Simulation summary

Within r2SCAN+rVV10, SnZnCu2Te3Se in Cm is found to have an average volume per atom of 26.8 Å³/atom.
K2N2O5 in Ima2 was studied in r2SCAN, where its average volume per atom equals 15.3 Å³/atom.
Within r2SCAN, Ta5ZrC5 in Cm is found to have an average volume per atom of 12.3 Å³/atom.
Sn16Zn15NiSb16As16 in P1 was studied in r2SCAN+rVV10, where its average volume per atom equals 27.7 Å³/atom.
Within r2SCANh, Ag24TaSb7S32 in Cm is found to have an average volume per atom of 24.1 Å³/atom.
Zn2AgBO4 in I-42m was studied in r2SCAN+rVV10, where its average volume per atom equals 10.3 Å³/atom.
Measurements on PbTe (Fm-3m) find a volume of 33.60 Å³/atom (diffraction). Within HSEsol, rock-salt PbTe is found to have an average volume per atom of 33.4 Å³/atom.
Within r2SCAN, Nb5S8 in P63/mmc is found to have an average volume per atom of 18.8 Å³/atom.
NiNbGe in Pnma was studied in r2SCAN, where its average volume per atom equals 14.1 Å³/atom.
In the lab, TlSbTe2 (R-3m) shows a volume of 32.93 Å³/atom (diffraction). TlSbTe2 in R-3m was studied in r2SCAN+rVV10, where its average volume per atom equals 33.3 Å³/atom.
Within r2SCAN+rVV10, In3CuSb2Te2 in C2 is found to have an average volume per atom of 32.4 Å³/atom.
Experimentally, CrBiO3 (C2/c) has a volume of 11.79 Å³/atom (130 K, diffraction). Within HSE06, CrBiO3 in Pnma is found to have an average volume per atom of 11.5 Å³/atom.
Within PBEsol, IrErP in Pnma is found to have an average volume per atom of 16.2 Å³/atom.
TiNiAs2 in Pnma was studied in r2SCAN, where its average volume per atom equals 15.1 Å³/atom.
Within HSE06, TlAgTi4P6O24 in R-3 is found to have an average volume per atom of 12.9 Å³/atom.
Within r2SCAN, MgCN2 in R-3m is found to have an average volume per atom of 10.9 Å³/atom.
Cu12IrO4(PO4)3 in P1 was studied in r2SCAN, where its average volume per atom equals 11.5 Å³/atom.
Al2MnCr3 in P4mm was studied in r2SCAN, where its average volume per atom equals 13.7 Å³/atom.
Within HSE06+D3, SnBaLi2Se4 in Ama2 is found to have an average volume per atom of 26.2 Å³/atom.
InSb2Se in P4/mmm was studied in PBEsol, where its average volume per atom equals 26.6 Å³/atom.
Zr3AlN2 in P63/mmc was studied in r2SCAN, where its average volume per atom equals 14.9 Å³/atom.
Within r2SCAN+U, Ti16Fe12MnCa3O48 in Cm is found to have an average volume per atom of 10.5 Å³/atom.
Within r2SCAN, ordered Cd0.0625Zn0.9375GeP2 in I-4 is found to have an average volume per atom of 20.1 Å³/atom.
Ag2MgSiS4 in Pc was studied in r2SCAN, where its average volume per atom equals 21.7 Å³/atom.
CdHgPCl in Pmma was studied in r2SCAN+rVV10, where its average volume per atom equals 27.4 Å³/atom.
Within r2SCAN, Co2PrGe2 in I4/mmm (non-spin-polarized) is found to have an average volume per atom of 16.6 Å³/atom.
Within r2SCAN, Ga4PtSm in Cmcm is found to have an average volume per atom of 18.5 Å³/atom.
Within r2SCAN, Sm2Ta3O8S2 in Pbam is found to have an average volume per atom of 14.3 Å³/atom.
SrNi7C32O32 in R3 (no spin) was studied in r2SCAN+rVV10, where its average volume per atom equals 16.2 Å³/atom.
AlSc2N in C2/c was studied in r2SCAN, where its average volume per atom equals 16.1 Å³/atom.
Within r2SCAN, Mn2NiSe4 in Fd-3m is found to have an average volume per atom of 20.0 Å³/atom.
Within r2SCAN+rVV10, ordered Mg0.8Zn0.2Se in Cmc21 is found to have an average volume per atom of 25.3 Å³/atom.